Simulation summary

Task: estimate the DFT-r2SCAN result for ScZrNi2 (Fm-3m).
Answer: bulk elastic modulus 133 GPa

Task: estimate the PET-OMat-S (machine-learned potential) result for Cu2CdZnO4 (I-42m).
Answer: second-order elastic constant C44 21.43 GPa, ν_VRH 0.351, polycrystalline P-wave velocity 5.261 km/s, polycrystalline shear wave velocity 2.518 km/s and Debye temperature from elastic constants 373.2 K

Task: estimate the SevenNet-l3i5+D3(BJ) (machine-learned potential) result for NaSr2AsO (P4/mmm).
Answer: lowest optical-branch frequency at the BZ center (negative for an imaginary mode) 57.31 cm^-1

Q: What does PET-OMAD-S (machine-learned potential) give for GaAlP2 (R-3m) (+2% isotropic strain within the (0001) plane)?
A: The volume per atom is 21 A^3/atom.

Q: What does HISS give for Mg3ZnS3Te (Pm)?
A: The electron effective mass m* is 0.25 m_e.

Task: estimate the HSE12 result for Cs2TiI6 (Fm-3m).
Answer: computed energy band gap 2.3 eV
Experiment gives Cs2TiI6 (Fm-3m) an optical gap of 1.02 eV (powder, indirect optical onset).

Task: estimate the r2SCAN+D3(BJ) result for F (Cmce) (remark: doubtful: two programs disagree under rVV10).
Answer: volume per atom 14 A^3/atom

Task: estimate the vdW-DF-C09 result for LuHBr2 (P63/mmc).
Answer: volume per atom 20 A^3/atom

Q: What does rVV10 give for LaCo2Si (R-3m)?
A: The formation energy per atom is -0.4 eV/atom.

Q: What does DFT-PBEsol give for hafnon (hafnium orthosilicate) (under an applied pressure of 20 GPa) (remark: without LO-TO splitting)?
A: The highest-frequency Γ mode without LO–TO splitting is 1123 cm^-1.
When HfSiO4 (I41/amd) at ambient pressure is measured, the highest zone-centre phonon is 1022 cm⁻¹ (powder, Raman spectroscopy).

Q: What does SOGGA11 give for GaAlBAs3 (P3m1)?
A: The Hill shear modulus is 43.58 GPa, the Hill-averaged Young's modulus is 112.0 GPa, the second-order elastic constant C11 is 145.6 GPa, the second-order elastic constant C12 is 51.60 GPa and the second-order elastic constant C13 is 48.89 GPa.

Task: estimate the DFT-PBEsol result for Ta7In (Fm-3m) (on the lattice of Zr7In) (remark: doubtful: the average over energy may be far from the value at the Fermi level itself, and can even change the other way).
Answer: near-Fermi-level density of states (DOS, window half-width ≈ 0.2 eV) 1.362 states/eV per atom

Task: estimate the DFT-HSE06 result for Nb2W5 (R-3m) (+0.5% isotropic strain within the (0001) plane) (remark: doubtful: differences from other cells or methods may come from unequal k-meshes, smearings or other settings).
Answer: lowest optical-branch frequency at the BZ center (negative for an imaginary mode) 145.7 cm^-1

Task: estimate the DFT-r2SCAN result for calcium fluorosilicate (Fm-3m).
Answer: lowest optical-branch frequency at the BZ center (negative for an imaginary mode) -33.98 cm^-1, mean electronic dielectric constant ε∞ 1.784, orientationally averaged refractive index in the long-wavelength limit 1.335 and Δn (ne − no) 0.000

Task: estimate the AM05 result for Ba2HFCl2 (P-4m2) (cell parameters taken from Sr2HFCl2).
Answer: mean electronic dielectric constant ε∞ 3.683, orientationally averaged refractive index in the long-wavelength limit 1.919 and Δn (ne − no) 0.004

Q: What does DFT-PBEsol give for magnesium indium oxide (Cmcm)?
A: The volume per atom is 12 A^3/atom.